Within optB88-vdW, ferroelectric LiNbO3 in R3c is found to have a shear modulus (isotropic average) of 65.8 GPa, an orientation-averaged Young's modulus of 166 GPa, an isotropic Poisson's ratio of 0.260, a C11 of 202 GPa, a C12 of 63.7 GPa and a C13 of 69.4 GPa. Experiment gives LiNbO3 (R3c) a shear modulus of 66.86 GPa (trigonal, single crystal, 298 K, Hill average of single-crystal constants, adiabatic, ultrasonic pulse), a Young's modulus of 170 GPa, a Poisson's ratio of 0.25, a C11 of 200 GPa (single crystal, constant electric field), a C12 of 53 GPa (single crystal, constant field) and a C13 of 75 GPa (single crystal, constant field).

1T-PtS2 was studied in r2SCAN+D4, where its highest zone-center phonon frequency with LO-TO splitting equals 344 cm^-1.

orthorhombic osmium silicide Os2Si3 in Pbcn, no. 60 was studied in PBE0, where its formation enthalpy equals -0.60 eV per atom. In the lab, it shows a formation enthalpy of -49.5 kcal/mol, or -0.429 eV/atom (298 K).

Within r2SCAN+D4, FeO in Fm-3m is found to have a volume per atom of 9.9 Å^3/atom. Experiment gives FeO (Fm-3m) a volume of 10.12 Å³/atom (298 K, diffraction).

cubic AlP was studied in r2SCAN+D3 (remark: without LO-TO splitting), where its highest phonon wavenumber at q = 0 (without LO–TO splitting) equals 446 cm^-1. Measurements on it find a zone-centre TO phonon of 54.6 meV, or 440 cm⁻¹ (300 K).

Within vdW-DF3-opt2, skutterudite CoAs3 is found to have a shear modulus (isotropic average) of 86.7 GPa, an orientation-averaged Young's modulus of 209 GPa, an isotropic Poisson's ratio of 0.205, a C11 of 252 GPa, a C12 of 51.2 GPa and a C13 of 51.2 GPa.

Na2CdGe2S6 in Cc was studied in r2SCAN-L, where its volume per atom equals 24.2 Å^3/atom. Measurements on Na2CdGe2S6 (Cc) find a volume of 23.99 Å³/atom (296 K, diffraction).

C40 VSi2 was studied in HSEsol, where its V spin moment equals 0.37 μB.

Within revTPSS, Heusler Co2FeGa is found to have a volume per atom of 11.2 Å^3/atom. As measured, it has a volume of 11.80 Å³/atom (diffraction).

Within GGA-PBEsol, monoclinic GaTe in C2/m is found to have a clamped-ion dielectric permittivity ε(∞) of 10.6. Experiment gives GaTe (C2/m) an electronic permittivity of 6.2.

Within optB88-vdW, NbFeSb in F-43m is found to have a volume per atom of 17.6 Å^3/atom.

Within LAK, tetragonal sodium aluminum fluoride Na5Al3F14 in P4/mnc, no. 128 is found to have a volume per atom of 11.2 Å^3/atom. When it is measured, the volume is 11.63 Å³/atom (diffraction).

thiospinel ZnCr2S4 was studied in r2SCAN+D3 (remark: D3 may have made this false), where its net magnetic moment μ equals 0.86 μ_B/atom. Experimentally, it has a saturation moment per atom of 0.8571 μB (single crystal, in a saturating field, 1.5 K, pulsed-field magnetisation).

rock-salt CsF was studied in r²SCAN, where its formation enthalpy equals -2.86 eV per atom. Experiment gives it a formation enthalpy of -130.3 kcal/mol, or -2.825 eV/atom (298 K).

Mg10Si3O14(OH)4 in Pnn2 was studied in r2SCAN+rVV10, where its crystal cohesive energy equals 5.42 eV per atom.

Within r2SCAN0, ZrSeS in P3m1 is found to have a calculated bandgap of 2.30 eV. Experiment gives ZrSeS (P-3m1) a band gap of 1.46 eV (single crystal, n-type, approximate).

tetragonal Rh-V-Sn compound Rh2VSn in I4/mmm, no. 139 was studied in HSEsol, where its V spin moment equals 1.99 μB.

Within PBE+U, LiV3O8 in P21/m is found to have a formation enthalpy of -2.37 eV per atom.

CaMgSi in Pnma was studied in rVV10, where its formation enthalpy equals -0.42 eV per atom.

Within r2SCAN+rVV10, cubic lithium hydride LiH in Fm-3m, no. 225 is found to have a speed of sound for longitudinal waves of 10.8 km/s, a transverse sound velocity v_t of 7.39 km/s and a Debye characteristic temperature of 1195 K. When LiH (Fm-3m) is measured, the longitudinal speed of sound is 10.15 km/s (polycrystal, 298 K, 7Li isotope, Voigt average of single-crystal constants, ultrasound), the transverse speed of sound is 6.75 km/s (polycrystal, 298 K, 7Li isotope, ultrasound) and the Debye temperature is 1135 K (from elastic constants, from ultrasonic elastic constants).

gamma-Si3N4 in Fd-3m was studied in OFR2, where its a-axis length equals 7.762 Å. In experiments on it, a = 7.738 Å (cubic spinel (gamma), powder, quoted from earlier experiment).

Within r2SCAN0, monoclinic Ca4GdO(BO3)3 in Cm, no. 8 is found to have a calculated direct gap E_g^dir of 7.27 eV.

Within r2SCAN+D4, arcanite (K2SO4) (remark: the highest of several in any direction) is found to have a zone-center LO phonon frequency of 1192 cm^-1.

Within B3LYP, orthorhombic cesium cadmium gold sulfide CsCdAuS2 in Cmme, no. 67 is found to have a calculated direct gap E_g^dir of 3.69 eV.

K3YF6 in P21/c was studied in HSEsol, where its volume per atom equals 18.2 Å^3/atom.

Li2O in Fm-3m was studied in SCAN, where its C33 equals 225 GPa, its C44 equals 63.3 GPa and its C66 equals 63.3 GPa. As measured, it has a C44 of 59 GPa (300 K, inelastic neutron scattering).

monoclinic rhodium silicide RhSi in P2_1/c, no. 14 was studied in GGA-PBEsol, where its volume per atom equals 13.0 Å^3/atom. Experiment gives RhSi (P21/c) a volume of 13.04 Å³/atom (diffraction).

Within vdW-DF-cx, AuCu3-type LuPt3 is found to have a formation enthalpy of -1.06 eV per atom.

γ-Ge3N4 was studied in GGA-PBEsol, where its B_0 equals 234 GPa. In experiments on it, the bulk modulus is 295 GPa (powder, high-pressure equation of state).

Na3Sn2ClF6 in R-3c was studied in B3LYP, where its formation enthalpy equals -2.57 eV per atom.

Within PBE+U, nichromite (NiCr2O4) is found to have a B_0 of 170 GPa. As measured, NiCr2O4 (I41/amd) has a bulk modulus of 183 GPa (powder, 300 K, synchrotron XRD in helium-loaded diamond-anvil cell).

tetragonal Li2PbGeS4 in I-42m, no. 121 was studied in PBE0, where its calculated direct gap E_g^dir equals 3.76 eV.